First-principles data

When RbCl (Fm-3m) is measured, the volume is 35.60 Å³/atom (diffraction). Calculations on rock-salt RbCl [Fm-3m] with B3LYP yield an average volume per atom of 38 A^3/atom.
Experimentally, Co2TiAl (Fm-3m) has an ordered moment of 0.35 μB (for Co). With rVV10, we obtain for Heusler Co2TiAl [Fm-3m] a m_spin(Co) of 0.62 Bohr magnetons.
Calculations on BiPS4 [Ibca] (on the r2SCAN+rVV10 structure) with G0W0@PBE yield a theoretical electronic band gap of 2.3 eV.
Calculations on VAu2 [Cmcm] with HSE06, corrected for spin-orbit coupling yield a formation energy of -0.3 eV per atom.
Experiment gives Cu2ZnSiS4 (Pmn21) a = 7.437, b = 6.4, c = 6.139 Å (single crystal, 296 K, single-crystal X-ray diffraction, on the paper's own axes). Calculations on wurtz-stannite copper zinc silicon sulfide with LAK yield a lattice parameter along the a axis of 7.407 Å, a lattice parameter b of 6.530 Å and a c-axis length of 6.199 Å.
As measured, ThO2 (Fm-3m) has a volume of 14.57 Å³/atom (diffraction). Calculations on thorianite (thoria) with PBE yield an average volume per atom of 15 A^3/atom.
Experiment gives CdCr2Se4 (Fd-3m) an optical gap of 1.3 eV (spinel, 298 K). With PBEsol, we obtain for cadmium chromium selenide spinel a theoretical minimum direct band gap of 0.26 eV.
Experiment gives CsGdZnTe3 (Cmcm) a volume of 35.98 Å³/atom (153 K, diffraction). With LAK, we obtain for CsGdZnTe3 [Cmcm] an average volume per atom of 39 A^3/atom.
With G0W0@HSE06 with spin-orbit coupling, we obtain for lacunar spinel GaMo4S8 [F-43m] (on the r2SCAN structure) a theoretical electronic band gap of 0.9 eV.
Calculations on A15 Ti3Au with r²SCAN-L yield a magnetic moment of 0.0 μB/atom.
With PBE0, we obtain for calcium metagermanate perovskite [Pnma] a theoretical minimum direct band gap of 4.71 eV.
Calculations on inverse spinel magnesium indium sulfide [Imma] with MS2 yield an orientation-averaged shear modulus G of 28.1 GPa, an E_iso of 74.9 GPa and a ν_iso of 0.332.
Calculations on BaGa2Si2O8 [C2/c] with r2SCAN (remark: of the electrons alone, at long wavelengths) yield a refractive index n of 1.64 and a birefringence of 0.0157.
As measured, Ba5Nb4O15 (P-3m1) has a band gap of 3.8 eV. With revPBE+D3, we obtain for hexagonal perovskite Ba5Nb4O15 a theoretical electronic band gap of 2.8 eV.
With BLYP, we obtain for K2NiF4-type Ba2ZrS4 a formation energy of -2.0 eV per atom.
Calculations on CuMnO2 [C2/m] with rVV10 yield an orientation-averaged shear modulus G of 40.2 GPa, an E_iso of 108 GPa, a ν_iso of 0.342, an elastic stiffness constant C11 of 108 GPa, an elastic stiffness constant C12 of 56.0 GPa and an elastic stiffness constant C13 of 79.3 GPa.